According to HSE06@PBE, AlGa2P3 (P3m1) has a theoretical lowest direct band-gap energy E$_{dir}$ of 2.808 eV.

According to GW (G0W0@PBE), SnO$_{2}$ (P6$_{3}$mc) has a theoretical lowest direct band-gap energy E$_{dir}$ of 2.863 eV. When SnO2 (rutile, P42/mnm) is measured, the band gap is 3.8 eV (powder, UV-vis-NIR diffuse reflectance).